MnCoCuGe$_{2}$ [P3m1, trigonal], double counting: fixed, bands: pbesol, kelvin: 600 / PBEsol+DMFT at 600 K with a fixed double counting, paramagnetic / paramagnet's gap by DMFT 0.0 eV / lasting local moment by DMFT 3.17 μB / instantaneous local moment by DMFT 3.398 μB
silver hexafluorotantalate [R-3, rhombohedral], (01-12) facet / r2SCAN+rVV10 / surface energy 0.21 J/m²
L10 CoPd / DFT-r2SCAN / computed band gap 0.00 eV [expt.: Pd0.5Co0.5 (alloy): band gap 0 eV (metallic, no gap)]
chalcopyrite cadmium tin arsenide / DFT-r2SCAN / shear modulus 26 GPa / Young's modulus 67 GPa [expt.: Young's modulus 75.3 GPa]
pyrite-type MgTe2 [Pa-3] / r2SCAN+rVV10 / net magnetic moment 0.00 μB per atom
Ag2HgGeSe2S2 [C2] / DFT-r2SCAN / volume 24.6 Å³ per atom
NiRh$_{5}$Zn$_{6}$ [Immm, orthorhombic] / DFT-r2SCAN / formation energy -0.41 eV per atom
Al4(P2S6)3 [C2] / DFT-HSE06 / computed band gap 3.21 eV
Ni$_{2}$Ga [P6$_{3}$/mmc, hexagonal] / PBEsol+DMFT at 600 K with a fixed double counting, paramagnetic / paramagnet's gap by DMFT 0.0 eV / mass enhancement by DMFT 1.42 / electronic heat capacity coefficient γ by DMFT, per formula unit 3.6 mJ/(mol K²) / largest instantaneous local moment along one axis by DMFT 1.01 μB / paramagnet's largest lasting local moment along one axis by DMFT 0.10 μB
Ra8Bi4O17 [Cm] / DFT-HSE06 / computed band gap 1.90 eV
Sr$_{2}$PdGa [R3m, rhombohedral] / the RPA on formation and cohesion (on r2SCAN's orbitals) / cohesive energy by the RPA 2.86 eV per atom / formation energy by the RPA -0.523 eV per atom
ZnGaAsS [Pmn21], (100) surface / r2SCAN+rVV10 / surface energy 0.76 J/m²
K2Mn2Si3O9 [Pc] / DFT-r2SCAN / largest atomic moment 4.14 μB / magnetisation 0.00 T / lead of parallel spins over the best other order -4 meV per magnetic atom
Cu$_{2}$ZnSiTeSe$_{3}$ [P1, triclinic] / DFT-HSE06 / computed least direct gap 1.76 eV / computed band gap with spin-orbit coupling 1.64 eV
double perovskite Ba$_{2}$CaMoO$_{6}$, (2 1 0) facet / DFT-r2SCAN / surface energy 1.03 J/m²
Ag$_{2}$CdGeTe$_{2}$Se$_{2}$ [C2, monoclinic] / a photovoltaic cell's simulation (drift-diffusion, with HSE06's gap and AMSET on r2SCAN's bands) / cell efficiency under the laser at 520 nm 11.4 % / fill factor under the laser at 520 nm 69 % / short-circuit current per watt under the laser at 520 nm 413 mA/W / open-circuit voltage under the laser at 520 nm 0.40 V
MnCoAl$_{5}$ [Cmcm, orthorhombic] / DFT-r2SCAN / shear modulus 79 GPa / Young's modulus 193 GPa
TiTaSi [Fddd], (130) surface / DFT-r2SCAN / surface energy 2.62 J/m²
CrCo$_{6}$Ga$_{5}$ [Cmmm, orthorhombic] / DFT-r2SCAN / net magnetic moment 0.00 μB per atom
K2Ga3 [I4/mmm], (213) surface / DFT-r2SCAN / surface energy 0.40 J/m²
La2IrO6 [P21/c] / DFT-r2SCAN / bulk modulus 81 GPa
Cs$_{2}$Li$_{3}$GaO$_{4}$ [Ibam, orthorhombic], element: Li / DFT-r2SCAN / volume that the loosest Li atom takes up 3.3 Å³ / change of the cell's net moment with one Li atom removed 1 μB
chalcopyrite-type zinc silicon phosphide / DFT-r2SCAN / bulk modulus 94 GPa [expt.: bulk modulus 97.5 GPa (powder)]
Nd$_{5}$Co$_{2}$O$_{12}$ [C2/m, monoclinic], (1 1 -2) facet / DFT-r2SCAN / surface energy 0.82 J/m²
Na$_{2}$Sr(SO$_{4}$)$_{2}$ [R-3m, rhombohedral] / DFT-r2SCAN / net magnetic moment 0.00 μB per atom
Ti5Ga4 [P63/mcm] / DFT-PBEsol / computed band gap 0.00 eV
Cu$_{6}$FeO$_{8}$ [Fm-3m, cubic] / a test of r2SCAN+U's magnetic order (no splitting calculated) (remark: not an altermagnet) / mean altermagnetic splitting in HSE06 0.000 eV
La$_{2}$TcN$_{3}$ [Immm, orthorhombic] / DFT-r2SCAN / largest atomic moment 0.69 μB / magnetisation 0.00 T / size of the spin polarisation at Fermi level 0.00 % / lead of parallel spins over the best other order -32 meV per magnetic atom
V5Ge [Cmmm] / r2SCAN+rVV10 / volume 13.3 Å³ per atom
hetaerolite (zinc manganite) / PBEsol+DMFT at 600 K, paramagnetic / largest instantaneous local moment along one axis by DMFT 3.97 μB / paramagnet's largest lasting local moment along one axis by DMFT 3.90 μB / gap of the paramagnet by DMFT 2.08 eV [expt.: band gap 1.7 eV (spinel, p-type)]
Ca$_{2}$Ni$_{6}$P$_{5}$ [I4/mmm, tetragonal], (1 0 5) facet, spin polarization neglected / DFT-r2SCAN / surface energy 1.09 J/m²
Hf2BN [Cmcm] / DFT-r2SCAN / formation energy -1.37 eV per atom